Simulation summary

revM06 predicts that CsLaTl2I6 in R3, #146 (with the lattice vectors of RbLaTl2I6) (remark: doubtful: it relaxed to a cell whose proportions differ from the given one's by over 8%) has a theoretical smallest direct gap of 5.562 eV.
AM05 predicts that CsTcF6 in Fm-3m, #225 has a bulk modulus of 10 GPa.
HISS predicts that NaMoIn2F6 in Fm-3m (remark: without LO-TO splitting) has a top optical phonon of 538 cm-1.
r2SCAN gives ZrNbGaC in P63mc a theoretical band gap of 0.0 eV.
PET-MAD-S 1.6 (machine-learned potential) predicts that Li2TiN2 in P-3m1, #164 has a volume of 9 Å³/atom.
HISS predicts that ZnAl2Se4 in P-42m, #111 (+0.75% uniaxial strain parallel to [110]) has a theoretical smallest direct gap of 3.558 eV, an energy relative to the unstrained cell of 0.397 meV/atom and a uniaxial stress, positive in tension of 0.712 GPa. Measurements on unstrained ZnAl2Se4 (I-4) find a band gap of 3.52 eV (13 K, optical energy gap).
LDA gives HfTa3Nb2Au2 in I4mm (remark: doubtful: it includes the strain energy of another functional's geometry) an energy of mixing from Ta2NbAu and Hf2NbAu in the P4/mmm structure of -6.941 meV/atom.
PET-MAD-S 1.6 (machine-learned potential) predicts that Al2PSb in R3m, #160 (under 4 GPa) has a volume of 23 Å³/atom.
HSE06+BSE gives coesite (SiO2) in C2/c (-1% biaxial strain in the (010) plane) a binding energy of the lowest direct exciton of 1.025 eV and a refractive index at 589 nm with excitons of 1.651. Experimentally, unstrained SiO2 (coesite, C2/c) has a refractive index of 1.59 (mean of principal indices). Experimentally, unstrained SiO2 (α-quartz, P3121) has an exciton binding energy of 0.6 eV (single crystal, approximate, absorption edge minus first exciton peak).
PBEsol gives TiAu4Zn3 in P4/mmm, #123 a volume of 16 Å³/atom.
PBEsol predicts that BeCu2Cl4 in I-42m, #121 has a mean electron mass of 0.35 m_e.
PET-OMat-S (machine-learned potential) predicts that In5GaP5As in P3m1, #156 ((11-20) biaxial strain, ε = -1%) has a lowest optical phonon at the zone centre (negative if imaginary) of 31.59 cm⁻¹.
r2SCAN gives NaBeP in P-6m2, #187 a volume of 17 Å³/atom.
PBEsol gives Y4CS3 in I4/mmm a bulk modulus of 105 GPa.
PBEsol predicts that K3RbMg4Bi4 in I4mm, #107 has a bulk modulus of 21 GPa.
MACE-MPA-0 (machine-learned potential) predicts that MnFeNi10 in C2/m, #12 has a lowest optical phonon at the zone centre (negative if imaginary) of 129.2 cm⁻¹.